{"compound": "ZnCdTe2", "space_group": "P-4m2", "method": "bond-order (force field)", "volume [Å3/atom]": 30.6}
{"compound": "L11 PtCu", "space_group": "R-3m", "method": "MEAM (force field)", "volume [Å3/atom]": 13.8}
{"compound": "xenotime YPO4", "observed": "a = 6.885, c = 5.982 Å, density = 4.307 g/cm³ (xenotime (zircon type), 299 K, X-ray density, X-ray diffraction)", "method": "DFT-PBEsol", "lattice parameter a [Å]": 6.893, "unit cell dimension c [Å]": 6.003, "mass per unit volume [g/cc]": 4.282, "average nearest-neighbor distance [Å]": 1.675}
{"compound": "LiIr", "space_group": "P-6m2", "method": "WC", "mean density of states in a window of roughly ±0.2 eV centred on EF [states/eV per atom]": 0.636}
{"compound": "ordered ZnSe0.5Te0.5", "space_group": "P-4m2", "system": "-3.6% biaxial strain in the (001) plane", "observed": "unstrained ZnSe0.5Te0.5 (alloy, F-43m): band gap = 2.3 eV", "method": "GW (G₀W₀@PBE)", "computed minimum direct energy gap [eV]": 1.783}
{"compound": "A15 V3Si", "space_group": "Pm-3n", "method": "PET-OMAD-S (machine-learned potential)", "remark": "without LO-TO splitting", "maximum zone-center phonon frequency (no LO-TO splitting) [cm⁻¹]": 353}
{"compound": "marcasite-type FeSe2", "space_group": "Pnnm", "system": "-1% uniaxial strain along [001]", "method": "PET-OMat-S (machine-learned potential)", "strain energy [meV per atom]": 1.090, "uniaxial stress σ (positive in tension) [GPa]": -2.121}
{"compound": "Ti3NbN4", "space_group": "Pm-3m", "method": "PET-OMat-S (machine-learned potential)", "remark": "without LO-TO splitting", "maximum zone-center phonon frequency (no LO-TO splitting) [cm⁻¹]": 553}
{"compound": "NbAl2", "space_group": "P6/mmm", "method": "DFT-r2SCAN", "volume [Å3/atom]": 16.2}
{"compound": "w-BN", "space_group": "P63mc", "observed": "BN (hexagonal (h-BN), P63/mmc): smallest direct gap = 6.4 eV (film, 300 K, photocurrent spectroscopy)", "method": "PW91", "computed minimum direct energy gap [eV]": 8.259}
{"compound": "Heusler TiCu2Al", "method": "DFT (LDA)", "bulk modulus B [GPa]": 164}
{"compound": "bct Sn", "space_group": "I4/mmm", "method": "DFT-PBEsol", "elastic stiffness c44 [GPa]": 23.76, "orientationally averaged unscreened plasma frequency [eV]": 11.34, "Drude ħω_p (ab-plane component) [eV]": 11.46, "intraband plasma energy for polarisation parallel to the c axis [eV]": 11.11, "orientation-averaged ρλ product [10⁻¹⁶ Ω m²]": 6.121, "resistivity–mean free path product in the basal plane [10⁻¹⁶ Ω m²]": 5.970}